C44, by material and method

spinel MgGa2O4 (Fd-3m). Calculations give 111.5 GPa with SG4, 119.7 GPa with r2SCAN and 112.2 GPa with PBEsol. In the lab it is 129.87 GPa (spinel, single crystal, 295 K, resonant ultrasound spectroscopy), 130 GPa (spinel, single crystal, 295 K, resonant ultrasound spectroscopy) and 129.9 GPa (spinel, single crystal, 295 K, resonant ultrasound spectroscopy).

YbAgGe (P-62m). Calculations give 56.3 GPa with PBEsol, 47.5 GPa with PBE and 60.1 GPa with LDA. Experiment gives 34.4 GPa (ZrNiAl type, single crystal, 4.2 K, ultrasonic phase comparison).

K2NiF4-type Sr2RuO4. Calculations give 61.7 GPa with PBE, 64.7 GPa with r2SCAN and 64.5 GPa with PBE0. Measurements give 65.7 GPa (300 K, resonant ultrasound spectroscopy) and 69.5 GPa (tetragonal layered perovskite, single crystal, 4 K, resonant ultrasound spectroscopy).

Tb3Ga5O12 (Ia-3d). Calculations give 93.7 GPa with r2SCAN and 77.4 GPa with SevenNet-0 (machine-learned potential). Measurements give 96.7 GPa (single crystal, 1.4 K, ultrasound velocity).

rock-salt NaF (Fm-3m). Calculations give 26.65 GPa with PBE, 28.8 GPa with PBE0 and 26.87 GPa with PBEsol. In the lab it is 28 GPa (300 K), 28.2 GPa (B1, single crystal, 298 K, adiabatic), 28.22 GPa (cubic, single crystal, 300 K) and 28.1 GPa (rocksalt).

ZrO2 (Fm-3m). Calculations give 73.55 GPa with LDA, 74.11 GPa with PBE and 65.27 GPa with vdW-DF-cx+U. Experiment gives 60 GPa (cubic, single crystal, Y2O3-stabilised, 4-20 wt% Y2O3).

cubic perovskite RbCdF3. Calculations give 16.78 GPa with PBEsol, 16.64 GPa with SevenNet-0 (machine-learned potential) and 18.4 GPa with r2SCAN. Experiment gives 20.4 GPa.

CsCl-type CsBr (Pm-3m). Calculations give 8.35 GPa with r2SCAN, 5.7 GPa with PBE0 and 12.59 GPa with LDA. In the lab it is 7.49 GPa, 7.6 GPa (CsCl type, single crystal, 286 K) and 7.5 GPa (CsCl type, single crystal, 298 K).

ferroelectric LiNbO3 (R3c). Calculations give 45.73 GPa with PBE, 61.45 GPa with PBEsol and 56 GPa with PBE0. Measurements give 59.63 GPa (single crystal, constant electric field, Brillouin scattering), 59.7 GPa (at constant electric field, at about 296 K, from ultrasonic velocities, on a single crystal of nearly congruent composition), 59.73 GPa (296 K, ultrasonic velocities) and 60 GPa (single crystal).

hexagonal close-packed Y. Calculations give 23.46 GPa with r2SCAN, 25.99 GPa with PBEsol and 25 GPa with LDA. Measurements give 24.3 GPa (hexagonal, single crystal, 298 K).

HoNi2B2C (I4/mmm). Calculations give 66.1 GPa with r2SCAN. Measurements give 60.2 GPa (77 K, ultrasonic phase method).

gray As. Calculations give 57.16 GPa with LDA, 49.7 GPa with AM05 and 50.89 GPa with PBEsol. Measurements give 22.5 GPa (trigonal, single crystal, 298 K) and 22.6 GPa (α-As).